## monoclinic BiSb₃Se₃Te₃ (Cm, no. 8)
PET-OMat-S+D3(BJ) (machine-learned potential) results
shear modulus (Hill average): 17.38 GPa
Young's modulus (Hill average): 44.01 GPa

## monoclinic manganese molybdate (MnMoO₄) (P2/c, no. 13), neutral Mn antisite on the Mo site (MnMo), 24-atom simulation cell
r²SCAN results
remark: not the ground state
mean outward shift of the defect site's first shell of neighbours: -0.101 Å
largest shift of a host atom: 0.315 Å

## rhombohedral ordered Cd₀.₅Hg₀.₅S (R3m, no. 160)
HSE06@PBE results
computed band gap: 1.1 eV

## orthorhombic CNNbW (Pmm2, no. 25), neutral C antisite on the N site (CN), supercell size: 32 atoms, reference: pure elements
DFT-LDA results
remark: doubtful: it includes the strain energy of another functional's geometry
formation energy: 1.8 eV

## LaBiAl2O6 (R3)
GGA-PBEsol results
volume: 11 Å³ per atom

## trigonal AlIn₅N₆ (P3m1, no. 156), neutral Li interstitial (Liᵢ), supercell size: 36 atoms, reference: pure elements
PET-OMat-S (machine-learned potential) results
formation energy: 0.2 eV

## Zr2Sn6AsTe15 (R3m)
GGA-PBEsol results
lattice constant a: 7.917 Å
lattice constant c: 40.69 Å

## monoclinic CaH₄Mg (P2₁/m, no. 11), (100) facet, film thickness 11.5 Å
GGA-PBEsol results
electron affinity: 3.3 eV

## monoclinic GeO₄Ti (P2₁/c, no. 14)
GGA-PBEsol results
lattice constant a: 5.384 Å
lattice constant b: 4.494 Å
lattice constant c: 5.356 Å
density: 5.153 g/cm³
mean distance to the nearest neighbour: 1.901 Å
β of the conventional cell: 113.4 °

## orthorhombic ordered Hf₀.₅Ti₀.₅O₂ (Pmn2₁, no. 31), (100) facet, film thickness 3.9 Å
GGA-PBEsol results
ionization energy: 7.6 eV

## VMoB4 (Pmmm), Ti substituting for V, 1 in 4
GGA-PBEsol results
substitution energy: -1.2 eV

## cubic C₇Ge (P4̄3m, no. 215)
SevenNet-0 (machine-learned potential) results
transverse speed of sound in a polycrystal: 6.590 km/s
elastic Debye temperature: 1142 K

## orthorhombic HfIn (Pnma, no. 62), (010) facet, film thickness 4.1 Å
PET-OMat-S (machine-learned potential) results
surface energy: 1.1 J/m²

## 6R-CaGe2 (R-3m), (11-20) surface, 4.0 Å film
LAK results
remark: doubtful: it includes the strain energy of another functional's geometry
surface energy: 0.7 J/m²

## Ge6SnC (Cm)
GGA-PBEsol results
density: 5.629 g/cm³
mean distance to the nearest neighbour: 2.262 Å
lattice constant a: 6.736 Å
lattice constant b: 11.70 Å
lattice constant c: 12.73 Å
β of the conventional cell: 90.71 °

## trigonal CdS₂SeZn₂ (P3m1, no. 156), neutral S vacancy (VS) (next to 1 Cd and 3 Zn), supercell size: 24 atoms, reference: pure elements
MACE-MPA-0 (machine-learned potential) results
formation energy: 3.2 eV

## hexagonal ordered NiS₀.₅Se₀.₅ (P6̄m2, no. 187)
GGA-PBEsol results
density of states within about 0.2 eV of the Fermi level: 0.622 states/eV per atom
mean Fermi velocity: 3.846 10⁵ m/s
shear modulus (Hill average): 17.80 GPa
Young's modulus (Hill average): 51.35 GPa
elastic constant C11: 192.0 GPa
elastic constant C12: 142.1 GPa

## AuGaTe2 (R3m), (11-20) surface, 4.4 Å film
GGA-PBEsol results
ionization energy: 5.4 eV

## orthorhombic zinc orthostannate (Zn₂SnO₄) (Pbam, no. 55), (010) facet, film thickness 9.7 Å
r²SCAN results
mean distance to the nearest neighbour: 1.936 Å
distance between the film's outermost nuclei: 7.433 Å
shortest distance between two atoms: 1.872 Å

## monoclinic ordered Sc₀.₈Al₀.₂N (C2/m, no. 12)
DFT-LDA results
remark: doubtful: it includes the strain energy of another functional's geometry
formation energy: -2.2 eV per atom

## monoclinic IrPd₃ (P2₁/m, no. 11), (010) facet, film thickness 3.9 Å
DFT-LDA results
density of states within about 0.2 eV of the Fermi level: 1.549 states/eV per atom

## hexagonal boron nitride (BN) (P6̄m2, no. 187), 2D sheet, 2L
LDA (VWN) results
computed band gap: 4.3 eV
experiment: BN (P-6m2): optical gap = 5.83 eV (film, 1 layer, UV-vis absorption)

## NaLiN2O6 (R-3)
MACE-MPA-0+D3(BJ) (machine-learned potential) results
transverse speed of sound in a polycrystal: 2.998 km/s
elastic Debye temperature: 444.4 K

## monoclinic GeHfN₈Si₂Zr₂ (Pm, no. 6)
GGA-PBE results
mean distance from Ge to its 4 nearest neighbours: 1.878 Å
mean distance from Zr to its 4 nearest neighbours: 2.070 Å

## monoclinic ordered Mg₀.₅Cd₀.₅I₂ (C2/m, no. 12), 2D sheet, 4L
rVV10 results
electron affinity: 4.2 eV

## GeTi3O8 (C2/m), neutral Ge vacancy, 48-atom cell
GGA-PBEsol results
computed widest gap near the Fermi level: 1.903 eV
computed gap between filled and empty levels: 0.000 eV

## trigonal ordered In₀.₅Ga₀.₅P (P3m1, no. 156), (112̄0) facet, film thickness 8.0 Å
HSE06@PBE results
computed band gap: 2.3 eV
experiment: bulk In0.5Ga0.5P (phase not stated): band gap = 1.8 eV

## rhombohedral barium hexafluoroplumbate (BaPbF₆) (R3̄m, no. 166), neutral Pb interstitial (Pbᵢ), in-plane strain: +1.6% biaxial, plane: (0001), cell size: 24 atoms, μi = μi(pure element)
LAK results
remark: doubtful: it includes the strain energy of another functional's geometry
formation energy: -3.0 eV

## ThTi2O6 (C2/m), (010) surface, 3.8 Å film
MACE-MPA-0 (machine-learned potential) results
surface energy: 0.6 J/m²

## tetragonal C₂TaV (P4/mmm, no. 123)
GGA-PBEsol results
lattice constant a: 3.051 Å
lattice constant c: 4.297 Å

## cubic ordered Cs₀.₇₅K₀.₂₅F (Pm3̄m, no. 221)
rSCAN results
remark: doubtful: it includes the strain energy of another functional's geometry
energy of mixing from CsF and KF in the Fm-3m structure: 42.74 meV/atom

## cubic CaH₆OsSr (F4̄3m, no. 216), Re-for-Os substitution (ReOs), site fraction 1/4
DFT-LDA results
remark: doubtful: it includes the strain energy of another functional's geometry
substitution energy: 2.2 eV